1. hexagonal AuBa [#194]: TM calculated electronic band gap 0.00 eV
2. delta-tungsten carbide: HSE06 calculated electronic band gap 0.00 eV [expt.: band gap 0 eV (a metal, no gap)]
3. Cd2MgZnS2Se2 [Pm]: DD-r2SCANH calculated electronic band gap 2.92 eV
4. tetragonal AgK2O2Rb [#139]: PBEsol+D3 calculated electronic band gap 1.44 eV
5. orthorhombic AlCuGaTi [#47], lattice parameters set to HfCuGaAl values: LDA calculated electronic band gap 0.00 eV
6. hexagonal AsBGaN [#187], +1% equibiaxial strain in (0001): GW (G0W0 from r2SCAN) calculated electronic band gap 0.41 eV
7. monoclinic ordered La2S2Te0.5Se0.5 [#12]: DD-r2SCANH calculated electronic band gap 3.42 eV
8. tetragonal KLiNaTe4V [#82]: HSE06 calculated electronic band gap 1.25 eV
9. AlSb [P42/mnm], on the lattice of GaSb: HISS calculated electronic band gap 1.58 eV [expt.: unstrained AlSb (F-43m): band gap 1.58 eV (indirect)]
10. trigonal CN2O2Y2 [#164], +3% equibiaxial strain in (0001): r2SCAN calculated electronic band gap 4.13 eV
11. SrAg2PbS4 [I-42m], +1.5% uniaxial strain along [100], other dimensions held: TM calculated electronic band gap 0.00 eV
12. trigonal Nb2S2Se4Sn [#156]: r2SCAN+D3(BJ)-ATM calculated electronic band gap 0.00 eV
13. rhombohedral ordered Cd0.25Zn0.75Se0.5Te0.5 [#160], [11-20] axis strained uniaxially by +0.75%: DSH calculated electronic band gap 1.18 eV
14. tetragonal Cl2FRb [#123], [100] axis strained uniaxially by +1%: HSE06 calculated electronic band gap 4.15 eV
15. rhombohedral Bi2CuO6Ru [#146]: r2SCAN (remark: not the ground state; doubtful: so small a gap may close between the k-points) calculated electronic band gap 0.07 eV
16. CsInCdBr6 [P312]: PBEsol calculated electronic band gap 2.74 eV
17. cubic Ba2O6RhTa [#225]: rSCAN calculated electronic band gap 1.45 eV
18. tetragonal GeScY [#129]: r2SCAN calculated electronic band gap 0.00 eV
19. Ta5Ni [C2/m]: HSE06 calculated electronic band gap 0.00 eV
20. tetragonal ordered PbS0.5Se0.25Te0.25 [#99], [100] axis strained uniaxially by +1.5%: WC calculated electronic band gap 0.28 eV
21. Cu2HgGeTe2SSe [Cm], +2.4% uniaxial strain along [001], other dimensions held: PBEsol calculated electronic band gap 0.00 eV
22. tetragonal AgZn2Zr3 [#123]: TM calculated electronic band gap 0.00 eV
23. tetragonal ordered Ba0.25Sr0.75TiO3 [#123]: HSE06 calculated electronic band gap 3.23 eV [expt.: Ba0.25Sr0.75TiO3 (alloy, Pm-3m): band gap 3.4 eV (film, UV-vis spectrophotometry)]
24. orthorhombic O6Pd2PtTc [#65]: vdW-DF2 calculated electronic band gap 0.00 eV